Computed values

When Al (-0.5% (110) biaxial strain) is calculated with PBEsol (remark: doubtful: the k-mesh, or the interpolation on it, may be too coarse), the electron-phonon resistivity at 300 K is 2.3 μΩ·cm. In the lab, unstrained Al (fcc, Fm-3m) shows a resistivity of 2.66 μΩ cm (300 K, eddy current conductivity). We ran PET-OMat-S (machine-learned potential) on AgCuTi (P3m1) and found that its average volume per atom is 15.7 Å3/atom. When Pt2Ga3 (P-3m1) is calculated with AM05, the electronic density of states near the Fermi level (within about 0.2 eV) is 0.222 states/eV per atom. We ran LDA on Hf4Si3GeS4 (I-42m) and found that its formation energy referenced to the P4/nmm phases of HfSiS and HfGeS is 2.834 meV/atom. We ran r2SCAN on AlBP2 (P3m1) (uniaxial strain ∥ [1-100]: +1.5%) and found that its average volume per atom is 16.1 Å3/atom. We ran SCAN on B1 SrO and found that its ΔHf is -3.05 eV per atom. In the lab, it shows a formation enthalpy of -592 kJ/mol (298 K, Kubaschewski thermochemical tables). We ran PET-OMat-S (machine-learned potential) on Re3Os (Pm-3n) and found that its elastic tensor component C11 is 581.6 GPa, its elastic tensor component C12 is 225.9 GPa and its elastic tensor component C44 is -7.98 GPa. When Mo3Cu (Pm-3m) is calculated with PBE, the theoretical VBM–CBM gap is 0.00 eV. When B2 HfRu (cell parameters taken from LuRu) is calculated with PBEsol, the mean nearest-neighbour distance is 2.849 angstrom and the ⟨dNN⟩ (Hf site, 8-fold coordination) is 2.849 angstrom. We ran MACE-MPA-0 (machine-learned potential) on TiNbRu2 (P4/mmm) and found that its bulk modulus B0 is 221 GPa. We ran PBEsol on TaMoCN (P3m1) and found that its ρab (phonon-limited, 300 K) is 23.93 μΩ·cm, its phonon-limited resistivity along the c axis at room temperature is 25.73 μΩ·cm, its electron-phonon coupling constant λ is 0.284 and its conduction-electron mean free path at room temperature is 10.08 nm. When AlScIn2N4 (R3m) is calculated with PBEsol, the Voigt–Reuss–Hill shear modulus is 118.2 GPa, the E_VRH is 297.2 GPa, the elastic tensor component C11 is 377.9 GPa, the elastic tensor component C12 is 133.4 GPa and the elastic tensor component C13 is 100.2 GPa. When SrMgGe (P-6m2) is calculated with PET-OMat-S (machine-learned potential) (remark: without LO-TO splitting), the highest optical phonon frequency at Γ is 275 cm-1. When Pt2Al3 (P-3m1) is calculated with PBEsol, the electronic density of states near the Fermi level (within about 0.2 eV) is 0.178 states/eV per atom, the direction-averaged Drude plasma frequency is 5.434 eV, the intraband plasma frequency ωp (E ∥ ab) is 5.926 eV, the ωp ∥ c is 4.284 eV, the direction-averaged ρλ is 17.10 10⁻¹⁶ Ω m² and the ρλ figure of merit for basal-plane transport is 14.37 10⁻¹⁶ Ω m². We ran LAK on ilmenite-type CdSnO3 and found that its theoretical smallest direct gap is 2.104 eV. Experimentally, it has a band gap of 3.07 eV (ilmenite). We ran PBEsol on PbSb2O6 (P-31m) (-1% biaxial strain in the (0001) plane) and found that its electron effective mass m* is 0.39 m0.